First-principles data

Compound	Symmetry	Case	Functional	Remark	Mean electron effective mass [m_e]	experiment
Al2As2Ga3N3	C2	(001) plane strained biaxially by +1.5%	PBEsol	-	0.11	-
PbS3Sr2	Immm	-	r²SCAN	-	0.26	-
CsK3S2	Fmmm	-	PBEsol	-	0.36	-
CdHgMgSe3	P3m1	-	PBEsol	doubtful: the gap is so narrow that the bands may be inverted	0.04	-
Ta2MoO8	Cmm2	-	HSE06	doubtful	2.22	-
wurtzite ZnTe	P63mc	-3% biaxial strain in the (11-20) plane	PBEsol+D3	-	0.18	unstrained ZnTe (F-43m): electron mass = 0.13 m_e
hexagonal BN	-	under biaxial strain of -4.5% in the (0001) plane, other dimensions fixed	r²SCAN+rVV10	-	0.55	-
MgIn2SiO6	R-3	on the lattice of MgY2SiO6	optB88-vdW	-	0.29	-
CaO6Pb2Ti	P4mm	-	GLLB-SC	-	0.44	-
MgO6Zn5	C222	(010) plane strained biaxially by -0.8%	vdW-DF-cx	-	0.20	-
K2Ge2Se5	P21/c	-	HISS	-	0.40	-
SZn	P6_3mc	-	PBEsol	-	0.17	SZn (phase not stated): electron mass = 0.28 m_e (at Γ)
Bi2GeTe4	R-3m	-	rVV10	-	0.12	-
LiGeN	Pnma	-	HSE06	-	1.39	-
Co4S3Sb4Se	R3	-	PBEsol	-	3.64	-
Ba2BiCa2SSb	I4mm	-	r²SCAN	-	0.24	-
C10H8I2N2Pt	C2/c	4 GPa	HSE03	doubtful	2.41	-
Br4Ge	I-42m	1.5 GPa	r²SCAN+D3(BJ)-ATM	-	1.04	-
Cd4STe4Zn	R3m	-	r²SCAN	-	0.11	-
AlCuIn4Te8	P-42m	-	SCAN+rVV10	-	0.28	-
Ca3HfMn2O9	P-3m1	-	r²SCAN	doubtful	0.61	-
Mo2S7TeW2	P3m1	+1.6% strain applied along the [11-20] axis	GFN1-xTB (tight binding)	-	0.57	-
AgScSe2	P3m1	-	SCAN	-	0.91	-
CCl3F3Si	C2/m	at 1 GPa	BEEF-vdW	-	2.10	-